compound  space group  experiment  method  remark  total magnetic moment per atom [μB/atom]
AlInP2  P-4m2  -  r²SCANh  -  0.00
ZnCu3La3  Cmcm  -  r²SCAN  -  0.00
Th2GeI2  R-3m  -  rVV10  -  0.00
SnCuSm  P63mc  -  r²SCAN  4f moments left out  0.00
Sn2PtLa  Immm  -  r²SCAN  -  0.00
LaCu2Si2  I4/mmm  -  r²SCAN  -  0.00
Laves phase Fe3U2Ge  -  net moment 0.15 μB/atom (roughly, at 10 K, by magnetisation measurements, on a single crystal)  r²SCAN  -  0.33
ReZn8Mg23Te32  P-42m  -  r²SCAN+rVV10  -  0.00
Ga5Nb2  P4/mbm  -  r²SCAN  -  0.00
Zn2HgSe3  Imm2  -  r²SCAN  -  0.00
Rb2Ti6O13  C2/m  -  r²SCAN  -  0.00
V2Mg4O9  P-3c1  -  r²SCAN+U  -  0.00
CdHgMg2S4  I-42m  -  r²SCAN+rVV10  -  0.00
Sn2Li2Se3  C2/m  -  r²SCAN  -  0.00
TaAlCa2O6  P21/c  -  HSE  -  0.00
yttrium disulfide  C2/m  -  r²SCAN  -  0.00
olivine-type beryllium aluminate  -  -  r²SCAN+rVV10  -  0.00
BiAu3Ca4  Pmm2  -  r²SCAN+rVV10  -  0.00
Sc4P3Te  P63/mmc  -  r²SCAN+rVV10  -  0.00
Ba2Sr6Ni  Fm-3m  -  GGA-PBEsol  -  0.00
CsSb2F7  C2/c  -  r²SCAN  -  0.00
Al4Pt2Mn  R-3m  -  r²SCAN+rVV10  -  0.00
Cu2HgSnSe3S  Cm  -  r²SCAN  -  0.00
MgZn15Ge16As8P24  P1  -  r²SCANh  -  0.00
GeAs4Te8  F-43m  -  r²SCAN+rVV10  -  0.00
SnHf5Sr24O36  P-3  -  r²SCAN0  -  0.00
PtRb2C2  P-3m1  -  r²SCAN+rVV10  -  0.00
tetradymite-type Sb2Te2Se  R-3m  -  r²SCAN+D4  -  0.00
Ba2CaPt4Bi4  Immm  -  r²SCAN  -  0.00
AuGd  Pm-3m  -  r²SCAN  -  0.00
ZnTiZrN  P63mc  -  r²SCAN  -  0.00
Nb3InO9  P21  -  r²SCAN+rVV10  -  0.00